{"compound": "iron disilicide", "space_group": "No. 69", "system": "same cell size and shape as FeGe2", "method": "GGA-PBE", "net spin moment [μB/atom]": 0.00}
{"compound": "LiMn2S4", "space_group": "No. 227", "method": "MACE-MPA-0 (machine-learned potential)", "mean atomic volume [Å³ per atom]": 17.5}
{"compound": "TiNb", "space_group": "No. 65", "method": "r²SCAN+D3(BJ)", "density of states at the Fermi level [states/eV per atom]": 1.601, "average Fermi velocity [10⁵ m/s]": 3.680}
{"compound": "Ta2WMoAl12", "space_group": "No. 47", "system": "+1.5% shear deformation between [001] and [010]", "method": "DFT-LDA", "calculated band-gap energy [eV]": 0.00}
{"compound": "MnFe2Co", "space_group": "No. 12", "system": "-3.6% [100] uniaxial strain, lateral dimensions fixed", "method": "GGA-PBE", "remark": "doubtful", "elastic strain energy [meV per atom]": 17.08}
{"compound": "Mg3Hg", "space_group": "No. 194", "method": "r²SCAN", "remark": "doubtful: the k-mesh, or the interpolation on it, may be too coarse", "density of states at the Fermi level [states/eV per atom]": 0.310}
{"compound": "cubic boron phosphide", "system": "uniaxially strained by -1% along [110]", "method": "GW (G0W0 from PBEsol)", "calculated smallest direct gap [eV]": 4.131, "experiment": "BP (F-43m): smallest direct gap 4.25 eV (film, photo- and electroreflectance)"}
{"compound": "Ni2InCrO5", "space_group": "No. 63", "method": "r²SCAN", "net spin moment [μB/atom]": 0.00}
{"compound": "MgHgS2", "space_group": "No. 160", "system": "-2.4% [11-20] uniaxial strain, lateral dimensions fixed", "method": "GLLB-SC", "calculated smallest direct gap [eV]": 1.930}
{"compound": "Mg3Zn2S3Se2", "space_group": "No. 160", "method": "SevenNet-l3i5 (machine-learned potential)", "mean atomic volume [Å³ per atom]": 23.4}
{"compound": "rock-salt potassium bromide", "space_group": "No. 225", "system": "under 3 GPa", "method": "B3LYP", "calculated smallest direct gap [eV]": 6.337, "experiment": "KBr (Fm-3m) at ambient pressure: band gap 7.4 eV"}
{"compound": "Ge2SnSiO8", "space_group": "No. 71", "system": "-1.6% (010) biaxial strain", "method": "PBE0@PBE", "calculated band-gap energy [eV]": 4.92}